Calculated properties

compound, space group, system, theory, result, measured
LiY2TlO(100) surface, "P4/mmm, no. 123", -, DFT (r2SCAN), E_surf 1.15 J/m^2, -
BiMnVO5, "P-1, no. 2", "double counting: following, bands: pbesol, kelvin: 600", "PBEsol+DMFT at 600 K with no U on the anions, paramagnetic", paramagnetic DMFT band gap 2.26 eV; largest PM-state long-lived site magnetic moment along one axis calculated with DMFT 4.75 μ_B; maximum DMFT instantaneous local moment √⟨m_z²⟩ 4.78 μ_B, "BiMnVO5 (P-1): band gap = 1.8 eV (powder, diffuse reflectance)"
ZrS3, "P21/m, no. 11", -, r2SCAN+rVV10, mean atomic volume 20.9 Å³ per atom, -
LaBi3Ni4O12, "P1, no. 1", -, r2SCANh, magnetic moment per atom 0.20 μB/atom, -
Zr21S8(001) surface, "I4/m, no. 87", -, DFT (r2SCAN), E_surf 1.66 J/m^2, -
Hg3Se2F2, "I213, no. 199", -, G0W0 from HSE06, "minimum direct G0W0 band gap (HSE06 starting point) 3.52 eV; smallest vertical gap relative to the band gap Eg, both from HSE06-based G₀W₀ 0.06 eV", -
orthorhombic MoGe2(100) surface, -, -, DFT (r2SCAN), workfunction 4.85 eV, -
Mg7Al22O40, Cm, -, diffusion Monte Carlo on cohesion (with LDA's fixed nodes), DMC atomization energy per atom 6.13 eV atom⁻¹, -
B10F12(101) surface, "I41/a, no. 88", -, r2SCAN+rVV10, E_surf 0.13 J/m^2, -
clinopyroxene MgGeO3, C2/c, -, DFT (r2SCAN), shear modulus 74 GPa; Young's modulus E 186 GPa, -
OsVTe3, "P21/m, no. 11", -, r2SCAN+rVV10, mean atomic volume 25.6 Å³ per atom, -
LiDy6S8, "Fm-3m, no. 225", -, DFT (r2SCAN), ΔHf -2.30 eV atom⁻¹, -
Sr2MgTeO6, "C2/m, no. 12", -, DFT (r2SCAN), ΔHf -2.55 eV atom⁻¹, -
cubic double perovskite Sr2ZnMoO6, -, no spin, DFT (r2SCAN), ΔHf -2.58 eV atom⁻¹, -
BaAl2Sb2O7, R32, -, DFT (r2SCAN), density ρ 4.39 g/cm3; formation energy ΔEcp relative to the most competing phases 2 meV/atom; cohesive energy per atom 5.40 eV atom⁻¹, -
ThB2C(11-23) surface, "R-3m, no. 166", -, DFT (r2SCAN), E_surf 1.76 J/m^2, -
Ni2PtGa, "P4/mmm, no. 123", -, DFT (r2SCAN), magnetic moment per atom 0.24 μB/atom, -
chalcopyrite AgInS2(110) surface, "I-42d, no. 122", -, DFT (r2SCAN), E_surf 0.45 J/m^2, -
Fe3Al, "Fm-3m, no. 225", "j: 1.0, double counting: fixed, bands: pbesol, kelvin: 600", "PBEsol+DMFT at 600 K with J = 1 eV and a fixed double counting, paramagnetic", paramagnetic DMFT band gap 0.0 eV; largest PM-state long-lived site magnetic moment along one axis calculated with DMFT 2.45 μ_B; maximum DMFT instantaneous local moment √⟨m_z²⟩ 2.71 μ_B, "Fe3Al (Fm-3m): band gap = 0 eV (metallic, no gap)"
Ti3Nb2Ge3(10-10) surface, "P63/mcm, no. 193", -, DFT (r2SCAN), E_surf 2.03 J/m^2, -
GdPdZn(101) surface, "Pnma, no. 62", -, DFT (r2SCAN), E_surf 1.18 J/m^2, -
Co3PdTe8, "P2/m, no. 10", -, r2SCAN+rVV10, ΔHf -0.19 eV atom⁻¹, -
pseudobrookite-type MgTi2O5, -, -, hybrid DFT (HSE06), Young's modulus E from the HSE06 hybrid functional 213 GPa; shear modulus calculated with the HSE06 hybrid functional 82 GPa; bulk modulus B 182.2 GPa, "Young's modulus = 250 GPa (298 K), bulk modulus = 158 GPa (karrooite (pseudobrookite type), disordered cations, K' fixed at 4, high-pressure X-ray diffraction)"
Ga2Si2O7, P-1, -, hybrid DFT (HSE06), calculated band gap Eg 5.78 eV, -
CuAsS, Pbcn, (100) surface, DFT (r2SCAN), ionization potential 4.57 eV, -
lanarkite-type Pb2MoO5, -, -, DFT (r2SCAN), density ρ 7.01 g/cm3; formation energy ΔEcp relative to the most competing phases -4 meV/atom; cohesive energy per atom 4.98 eV atom⁻¹, density = 7.1 g/cm³ (single crystal)
MnCo7, "Im-3m, no. 229", -, DFT (r2SCAN), magnetic moment per atom 2.12 μB/atom, -
Na2AuBi, Cmcm, -, DFT (r2SCAN), density ρ 7.08 g/cm3; formation energy ΔEcp relative to the most competing phases -35 meV/atom; cohesive energy per atom 2.41 eV atom⁻¹, -
Tl8S3I2, "C2/m, no. 12", -, hybrid DFT (HSE06), calculated minimum direct band gap 1.46 eV, -
double perovskite Sr2NiWO6, "I4/m, no. 87", -, r2SCAN+DMFT at 600 K, relative contribution of one type of magnetic ion to the states at the poorer band edge (DMFT) 1 %, -
smithsonite (ZnCO3), R-3c, -, r2SCAN+rVV10, density ρ 4.51 g/cm3; formation energy ΔEcp relative to the most competing phases -127 meV/atom; cohesive energy per atom 5.21 eV atom⁻¹, density = 4.42 g/cm³
LuNiO3, "P21/c, no. 14", -, hybrid DFT (HSE06), calculated minimum direct band gap 2.09 eV; density ρ 9.10 g/cm3; formation energy ΔEcp relative to the most competing phases 58 meV/atom, -